Computed values

RPA@r2SCAN predicts that LiSr₂NTe (P4/mmm) has an energy of formation of -1.16 eV/atom.
PET-OMAD-S (machine-learned potential) gives AlB2-type HfB₂ (P6/mmm) (uniaxial strain ∥ [112̄0]: -1.5%) an energy relative to the unstrained cell of 3.221 meV/atom and a uniaxial stress, positive in tension of -7.192 GPa.
GGA-PBEsol gives Rh5Al (P4/mmm) a phonon-limited resistivity at 300 K of 12.4 μΩ cm.
GGA-PBEsol predicts that La3CAs (Pm-3m) has a Drude plasma energy (mean over directions) of 4.352 eV, a resistivity times mean free path, ρλ (mean over directions) of 13.50 10⁻¹⁶ Ω m², a Poisson's ratio (Hill average) of 0.269, a longitudinal speed of sound in a polycrystal of 4.235 km/s, a transverse speed of sound in a polycrystal of 2.381 km/s and an elastic Debye temperature of 267.9 K.
HSE06+D3(BJ) gives HfSe₂BrCl (P1) (remark: doubtful) a mean electron mass of 1.34 m_e.
HSE predicts that In₄Al₃P₆Sb (Cm) ([001], [010] shear strain component = +1.5%) has a theoretical smallest direct gap of 1.792 eV, an energy relative to the unstrained cell of 0.808 meV/atom and a shear stress of 0.707 GPa.
LDA predicts that Pt₂InF₈ (C2/m) has a density of states within about 0.4 eV of the Fermi level of 0.257 states/eV per atom.
HSE predicts that PtIr2 (P-3m1) has a volume of 14.4 Å³/atom.
GGA-PBEsol predicts that Li₄CuNF₂ (Immm) (remark: doubtful) has a mean electronic relative permittivity of 4.731 and a long-wavelength refractive index (mean over directions) of 2.175.
HISS+SOC gives Sr₂NiCuSb₂ (P6̄m2) ((0001) biaxial strain, ε = -1.2%) a density of states within about 0.2 eV of the Fermi level of 0.191 states/eV per atom, an energy relative to the unstrained cell of 3.840 meV/atom and a mean in-plane stress, positive in tension of -2.041 GPa.
r²SCAN predicts that CaIrRuSn2 (I-4m2) has an energy of formation of -0.35 eV/atom.
SevenNet-0 (machine-learned potential) gives TiFeO₃ (Amm2) (remark: without LO-TO splitting) a top optical phonon of 552 cm-1. In experiments on TiFeO3 (ilmenite, R-3), the highest zone-centre phonon is 681.7 cm⁻¹ (300 K, Raman spectroscopy).